Simulation summary

r2SCAN-L gives monoclinic C$_6$H$_{16}$I$_2$N$_2$Pd in C2/c, monoclinic (at 4 GPa) (remark: doubtful) a hole effective mass (harmonic mean over directions) of 1.748 m0. Experimentally, unstrained MnCo2Ge (Fm-3m) has a saturation moment per atom of 1.25 μB (polycrystal, 4.2 K, magnetisation at 70 kOe). r²SCAN gives cubic MnCo$_2$Ge in Fm$\bar{3}$m, cubic (+2% biaxial strain in the (111) plane) a net magnetization of 1.26 Bohr magnetons per atom.